FeZn2 (I4/mmm), spins 120° spiral
functional: PBEsol
mean nearest-neighbor separation: 2.573 Å

VCo6Ge (P4/mmm), -1% biaxial strain in the (001) plane
functional: TASK
remark: doubtful
net magnetization: 0.84 μB/atom

As2S2Se (R3m)
functional: vdW-DF
electron effective mass m*: 0.18 m0

rock-salt potassium bromide (Fm-3m), +1.5% uniaxial strain along [111]
functional: r2SCAN
energy difference ΔE with respect to the unstrained lattice: 0.191 meV/atom
applied uniaxial stress (σ > 0 for tension): 0.222 GPa

LaNiAs2 (P4/nmm), -1% biaxial strain in the (001) plane
functional: HSE06
theoretical bandgap energy: 0.00 eV

WTeO6 (Cmmm), +1.6% biaxial strain in the (100) plane
functional: PET-MAD-S 1.6 (machine-learned potential)
atomic volume: 15.1 Å³ per atom

Pd2Ge (P6_3/mmc)
functional: MS2
average DOS within approximately ±0.2 eV of the Fermi level: 0.513 states/eV per atom

carbon tetrafluoride (Fdd2)
functional: r2SCAN+D3(BJ)
density ρ: 2.330 g/cm^3
mean nearest-neighbor separation: 1.333 Å
a-axis length: 8.433 Å
lattice constant b: 14.36 Å
c-axis length: 4.145 Å
average distance from the F site to the atoms in its nearest-neighbour shell: 1.333 Å

Pb4MnSe2Te3 (I4mm), +1.2% biaxial strain in the (001) plane
functional: WC
remark: not the ground state
highest spin magnetic moment among all atomic sites: 4.612 μB

Ti2Pt3Ni3 (Pmmm)
functional: EAM (force field)
atomic volume: 13.7 Å³ per atom

RuCo3Ni3 (R3m)
functional: r2SCAN
atomic volume: 11.3 Å³ per atom

Pb4H6Cl10Si4 (P-1), at 4.5 GPa
functional: GLLB-SC
remark: doubtful
hole conductivity effective mass (directional harmonic mean): 0.692 m0

Y3Pd2Al7 (R-3m), +2% uniaxial strain along [0001]
functional: MACE-MPA-0 (machine-learned potential)
atomic volume: 19.2 Å³ per atom

MnPt7 (I4/mmm), +1.5% uniaxial strain along [110], other dimensions held
functional: r2SCAN
net magnetization: 0.67 μB/atom

Ta4WTe10 (R3m)
functional: N12
average DOS within approximately ±0.4 eV of the Fermi level: 0.597 states/eV per atom

BaSiTe3 (C2/m)
functional: r2SCAN
ΔH_f: -0.88 eV per atom

IrCo2 (Fd-3m)
functional: r2SCAN
elastic stiffness c44: 117.8 GPa
highest spin magnetic moment among all atomic sites: 2.102 μB
Poisson's ratio from the Hill-averaged bulk and shear moduli: 0.325
v_L (polycrystal): 5.347 km s⁻¹
shear sound speed (polycrystalline): 2.721 km s⁻¹
θ_D from elastic constants: 395.2 K

BaF2 (P4/nmm), -1.5% uniaxial strain along [110]
functional: DD-r2SCANH+SOC
theoretical lowest direct band-gap energy E_dir: 11.24 eV
lab value: unstrained BaF2 (fluorite, Fm-3m): smallest direct gap 11.0 eV (single crystal, Γ15-Γ1 interband transition, above exciton peak, reflection spectra)

yttrium monotelluride (P-6m2)
functional: PBEsol
atomic volume: 28.3 Å³ per atom
lab value: YTe (Fm-3m): volume 28.30 Å³/atom (diffraction)

bcc hafnium
functional: MS-B86bl
atomic volume: 21.6 Å³ per atom
lab value: Hf (P63/mmc): volume 22.38 Å³/atom (diffraction)

CaWMnP2 (I-4m2)
functional: optB86b-vdW
net magnetization: 0.45 μB/atom

KZnBi (P4/nmm)
functional: PBEsol
bulk modulus K: 22 GPa

CdFeC2O6 (R-3), spins alternating (0001) planes
functional: r2SCAN
highest spin magnetic moment among all atomic sites: 3.591 μB

Mg2Al (P2_1/m)
functional: SevenNet-l3i5 (machine-learned potential)
ΔH_f: 0.01 eV per atom